Computed values

Compound & Space group & System & Functional & Remark & Result & measured \\
\hline
TaWN2 & Pmm2 & O substituting for N (site 2 of 6), 8.33% O & GGA-PBEsol & - & density of states within about 0.4 eV of the Fermi level 0.411 states/eV per atom & - \\
MoSeTe & Cm & sheet, 2 layers & rev-vdW-DF2 & - & hole mass (harmonic mean over directions) 0.830 m_e & - \\
β-Si$_3$N$_4$ & P6$_3$/m & - & GGA-PBE & - & elastic constant C44 99.67 GPa & C44 124 GPa (β, whiskers) \\
Y$_2$HfZrO$_7$ & Imma & - & GGA-PBE & - & density 6.373 g/cm³; mean distance to the nearest neighbour 2.132 Å; lattice constant a 7.436 Å; lattice constant b 7.450 Å; lattice constant c 10.53 Å; mean distance from Hf to its 6 nearest neighbours 2.073 Å & - \\
Al$_2$Cu & - & (100) surface slab, about 9 Å thick, with Co for the outermost Al & r²SCAN & - & density of states within about 0.2 eV of the Fermi level 0.375 states/eV per atom; largest spin moment on one atom 1.280 μB & - \\
4H-Ag & P63/mmc & (0001) surface, 16.7 Å film & PW91 & - & density of states within about 0.2 eV of the Fermi level 0.293 states/eV per atom & - \\
ScInGeSiO$_7$ & P1 & - & LDA & - & theoretical band gap 3.26 eV & - \\
CaAl2Si2-type BaCd$_2$As$_2$ & - & (10$\bar{1}$1) face, 13.9 Å film & GGA-PBEsol & - & electron affinity 3.93 eV & - \\
LaYTa2O8 & P2 & Cl substituting for O (site 1 of 4), 12.5% Cl & GGA-PBE & doubtful & largest spin moment on one atom 0.598 μB & - \\
Nb$_4$TaC$_3$N$_2$ & Amm2 & - & PET-MAD-S 1.6 (machine-learned potential) & - & bulk modulus 248 GPa & - \\
InI & Cmcm & (1 0 0) face, 4.7 Å film & LDA & doubtful: it includes the strain energy of another functional's geometry & surface energy 0.19 J/m² & - \\
Fe$_3$CoNi$_2$ & C2/m & (0 1 0) face, 7.2 Å film & GGA-PBE & - & density of states within about 0.2 eV of the Fermi level 1.099 states/eV per atom; spin polarisation near the Fermi level -65.29 %; largest spin moment on one atom 2.939 μB & - \\
LiAgF$_2$ & Pmn2$_1$ & (1 0 0) face, 4.7 Å film & GGA-PBEsol & - & theoretical smallest direct gap 2.146 eV & - \\
Zn$_6$S$_2$Se$_3$Te & Pm & - & LDA & doubtful: it includes the strain energy of another functional's geometry & energy of formation -0.69 eV per atom & - \\
YSc$_3$InN$_5$ & Imm2 & (0 1 0) face, 4.6 Å film & GGA-PBEsol & - & mean distance to the nearest neighbour 2.183 Å; distance between the film's outermost nuclei 2.684 Å; shortest distance between two atoms 2.103 Å & - \\
ScInAlGaO$_6$ & R3 & - & SevenNet-0 (machine-learned potential) & - & volume 10.8 Å³ per atom & - \\
CoTe2 & Pa-3 & (110) surface, 8.9 Å film & r²SCAN & - & work function 4.79 eV & - \\
GaAl$_4$P$_5$ & R3m & - & PBE+D3(BJ) & - & theoretical band gap 1.59 eV & - \\
TaNbWRu9 & P3m1 & - & GGA-PBEsol & - & density 13.35 g/cm³; mean distance to the nearest neighbour 2.696 Å; lattice constant a 5.432 Å; lattice constant c 6.655 Å; mean distance from Nb to its 12 nearest neighbours 2.723 Å; mean distance from W to its 12 nearest neighbours 2.702 Å & - \\
Mg3Cd & P63/mmc & (0001) surface, 10.2 Å film & PW91 & - & density of states within about 0.2 eV of the Fermi level 0.466 states/eV per atom & - \\
hexagonal La$_2$O$_3$ & P$\bar{3}$m1 & - & HSE06@PBE & - & theoretical widest gap near the Fermi level 5.592 eV; theoretical gap between filled and empty levels 5.592 eV & band gap 5.5 eV (optical edge) \\
TaVNbTe$_6$ & Cm & - & GGA-PBEsol & - & mean distance from Ta to its 6 nearest neighbours 2.772 Å; mean distance from V to its 6 nearest neighbours 2.677 Å & - \\
PbZnSe$_2$ & R3m & - & LDA & - & mean electron mass 0.17 electron masses & - \\
vacancy-ordered double perovskite Cs2PbCl6 & Fm-3m & (111) surface, 12.5 Å film & PBE+D3(BJ) & - & ionization potential 7.00 eV & - \\
Mg$_4$GeSiO$_8$ & P3m1 & neutral vacant oxygen site (Va$_\text{O}$) (site 1 of 4), 28-atom cell & GGA-PBE & - & theoretical widest gap near the Fermi level 3.115 eV; theoretical gap between filled and empty levels 3.115 eV & - \\
CdZnSeTe & R3m & - & GGA-PBE & - & lattice constant a 4.377 Å; lattice constant c 21.40 Å; density 5.392 g/cm³; mean distance to the nearest neighbour 2.581 Å; shortest distance between two atoms 2.479 Å & - \\
monoclinic Al$_{2}$GaInSeS$_{5}$ & #6 & - & PET-OMat-S (machine-learned potential) & - & energy of formation -0.77 eV per atom & - \\
orthorhombic GeS & - & nanosheet, 3 layers & rev-vdW-DF2 & - & mean electron mass 1.55 electron masses & - \\
FeSi & - & (001) surface slab, about 9 Å thick, with Pd for the outermost Fe & GGA-PBEsol & doubtful & ionization potential 4.63 eV & - \\
GaAlAs2 & Pmn21 & (100) surface, 10.1 Å film & r²SCAN & - & mean distance to the nearest neighbour 2.437 Å; distance between the film's outermost nuclei 8.470 Å; shortest distance between two atoms 2.416 Å & - \\
c-BAs & - & (1 1 0) face, 10.2 Å film & GGA-PBE & - & electron affinity 4.73 eV & - \\
KInS$_2$ & I$\bar{4}$2d & (1 1 0) face, 10.1 Å film & GGA-PBE & - & ionization potential 5.29 eV & - \\